Computed values

Within HSEsol, perovskite holmium cobaltite is found to have an E_form of -2.65 eV/atom.

alpha-SrSiO3 [C2/c] was studied in GGA-PBE, where its E_form equals -3.01 eV/atom. As measured, SrSiO3 (C2/c) has a formation enthalpy of -1633.9 kJ/mol (298 K).

Within HSE, orthorhombic BaBr2 [Pnma] is found to have an E_form of -2.45 eV/atom. As measured, it has a formation enthalpy of -754.5 kJ/mol (C23, 298 K).

Within r2SCAN+rVV10, ThMn12-type titanium beryllide is found to have an E_form of -0.16 eV/atom.

barite-type strontium sulfate was studied in vdW-DF-cx, where its E_form equals -2.33 eV/atom. Experiment gives SrSO4 (Pnma) a formation enthalpy of -1444.7 kJ/mol (298 K).

Within revPBE, lanthanum oxybromide [P4/nmm, No. 129] (remark: it relaxed far from the starting structure) is found to have an E_form of -2.90 eV/atom.

Within revPBE+D3, tetragonal Mo5Si3 [I4/mcm] is found to have an E_form of -0.55 eV/atom. In the lab, Mo5Si3 (I4/mcm) shows a formation enthalpy of -309.8 kJ/mol (tetragonal).

OsO4 [C2/c] was studied in revTPSS, where its E_form equals -0.86 eV/atom. As measured, it has a formation enthalpy of -93.4 kcal/mol, or -0.81 eV/atom (yellow, c II, 298 K).

alpha-NbO2 [I41/a] was studied in rVV10, where its E_form equals -2.75 eV/atom. In the lab, it shows a formation enthalpy of -796.2 kJ/mol (298 K).

Within BEEF-vdW, ZrSeS [P3m1] is found to have an E_form of -1.46 eV/atom.

bismuth selenoiodide [Pnma, No. 62] was studied in AM05 (remark: it relaxed far from the starting structure), where its E_form equals -0.41 eV/atom. Experimentally, it has a formation enthalpy of -102.7 kJ/mol (powder, 298 K, EMF of concentration cells).

Within HSE, thallium tetrathiophosphate [Pnma, No. 62] is found to have an E_form of -0.48 eV/atom.